Simulation summary

Crystal	Symmetry	expt.	Method	Atomic volume [Å^3/atom]
ThNb2N4	C2/m	-	r2SCAN meta-GGA	14.0
Cs2PdPt2S4	Cmcm	-	r2SCAN+rVV10	26.1
Cu3Ga2Al3	R3m	-	r2SCAN meta-GGA	15.0
Lu2MgOs	Fm-3m	-	r2SCAN+rVV10	20.2
ThIrSn3	I4mm	-	r2SCAN+rVV10	24.5
ordered AlTe0.5Se0.5	P3m1	-	rev-vdW-DF2	28.1
Rb3Cu4Se4	C2/m	-	DFT (PBE)	26.3
CaScRh2	Fm-3m	-	r2SCAN meta-GGA	17.8
Rh6InGe4	P-6m2	-	DFT (PBE)	15.6
RbZrRh5As2	P4/mmm	-	DFT (PBE)	19.7
LiBaRh	P6_3/mmc	-	DFT (PBE)	24.4
TaIr	Pmma	volume = 15.47 Å³/atom (diffraction)	r2SCAN meta-GGA	15.8
Pt3B2	R-3c	-	r2SCAN meta-GGA	12.3
Y2Cu5As5	I4/mmm	-	DFT (PBE)	17.1
Li2YSiN3	C2/m	-	r2SCAN meta-GGA	12.1
Na2MgAlF7	Imma	volume = 11.64 Å³/atom (diffraction)	r2SCAN meta-GGA	11.6
BaLaAl4	P6/mmm	-	r2SCAN meta-GGA	28.6
LiPdIn2	Fm-3m	-	r2SCAN+rVV10	17.3
RbBaNi4As4	P4/mmm	-	DFT (PBE)	21.2
Li3Ir4Ga8	Pm-3m	-	r2SCAN meta-GGA	14.4
BeZrN2	P3m1	-	r2SCAN meta-GGA	10.6
LaRh2As2	P4/nmm	-	r2SCAN+rVV10	18.4
Tl2AlSe2Br	I-4m2	-	HSE06+D3	26.5
GdMg2Ni9	R-3m	-	r2SCAN meta-GGA	13.1
Dy5Pd2Cd	I4/mcm	-	r2SCAN meta-GGA	25.5
BaSrPtHg	F-43m	-	r2SCAN meta-GGA	29.5
ordered GaSe0.5S0.5	P-3m1	-	r2SCAN+D4	23.1
RbKBi2O6	C2	-	r2SCAN meta-GGA	18.3
ordered Mg0.5Hg0.5O	P6_3/mmc	-	r2SCAN+rVV10	13.1
BaSeS	P-1	-	r2SCAN+rVV10	31.1
RbBiF6	R-3	volume = 16.93 Å³/atom (diffraction)	r2SCAN+rVV10	15.9
Tb2Ni2In	Cmmm	-	r2SCAN meta-GGA	20.3